Calculated properties

formula; space group; system; functional; remark; static dielectric constant κ; experimental value
C6H28N6S6Ge2; P-1; -; GGA-PBEsol; -; 6; -
lithium nitride (Li3N); P6/mmm; -2% biaxial strain parallel to (0001); GGA-PBEsol; -; 11; unstrained Li3N (P6/mmm): static permittivity 6 (along c, infrared reflectivity)
ordered Mg0.5Cd0.25Zn0.25O; P3m1; +2.4% (0001) biaxial strain, out-of-plane dimension fixed; r²SCAN; doubtful; 8; -
cesium scandium bromide (Cs2ScBr5); P4/mmm; -; GGA-PBEsol; -; 8; -
lithium uranium oxide (Li6UO6); R-3; -; r²SCAN; -; 7; -
PbSrSTe; R3m; -; GGA-PBEsol; -; 26; -
ordered Mg0.5Zn0.5WO4; P2; -; GGA-PBEsol; -; 16; -
BeOsSi; I4mm; -; GGA-PBEsol; -; 33; -
ordered ZnHf0.5Zr0.5N2; P2/m; -; GGA-PBEsol; -; 80; -
NaGaCl3Br; P1; -; GGA-PBEsol; -; 7; -
anatase TiO2; -; -3% (001) biaxial strain, out-of-plane dimension fixed; GGA-PBEsol; -; 32; unstrained TiO2 (anatase, I41/amd): static permittivity 31 (298 K, at 1 MHz)
ordered Sn1.5SiGe0.5N4; Cm; at 2.5 GPa; r²SCAN; -; 20; -
Zn8SeTe7; Pmm2; -; GGA-PBEsol; doubtful; 12; -
Ge2N2O; Imm2; -1% biaxial strain parallel to (100); GGA-PBEsol; -; 8; -
K2TeI6; I4/m; -; GGA-PBEsol; -; 13; -
C12H30I4N2; C2/m; at 6 GPa; GGA-PBEsol; -; 6; -
lanthanum scandium oxide (LaScO3); P3m1; at the lattice parameters of LaYO3; GGA-PBEsol; -; 29; unstrained LaScO3 (Pnma): static permittivity 30 (298 K)
beryllium zinc telluride (BeZnTe2); P-4m2; -0.75% biaxial strain parallel to (001); GGA-PBEsol; -; 10; -
K2GeF6; P-3m1; -1.2% biaxial strain in the (0001) plane; GGA-PBEsol; -; 7; -
Ba2ScAgO4; P4/mmm; -; GGA-PBEsol; -; 21; -
BaMg2Si2O7; C2/c; uniaxial strain ∥ [100]: +2%; GGA-PBEsol; -; 10; -
Li2CAs2; I4/mmm; -; GGA-PBEsol; doubtful; 20; -
CuAu-ordered GaP0.5As0.5; P-4m2; -; GGA-PBEsol; doubtful: the k-mesh, or the interpolation on it, may be too coarse; 14; -
Mg2SiO4; I-42d; -; GGA-PBEsol; -; 9; Mg2SiO4 (forsterite, Pnma): static permittivity 6.5 (ceramic, at 1 MHz)
KNaTa2O6; Amm2; +3% biaxial strain in the (100) plane; GGA-PBEsol; -; 37; -
KBa2O6Br; R-3; -; GGA-PBEsol; -; 14; -
rubidium zinc phosphide (RbZnP); P-6m2; -; GGA-PBEsol; doubtful; 12; -
Sc4AlSiNO8; P21/c; -; GGA-PBEsol; -; 19; -
beryllium cadmium mercury sulfide (BeCdHgS3); Cm; -; GGA-PBEsol; doubtful; 12; -
indium titanium oxide (In2Ti2O7); C2/m; -; GGA-PBEsol; -; 14; -
KB2BiO6; R-3; -; GGA-PBEsol; -; 9; -
sodium beryllium arsenide (NaBeAs); P6_3/mmc; +1% biaxial strain parallel to (10-10); r²SCAN; -; 11; -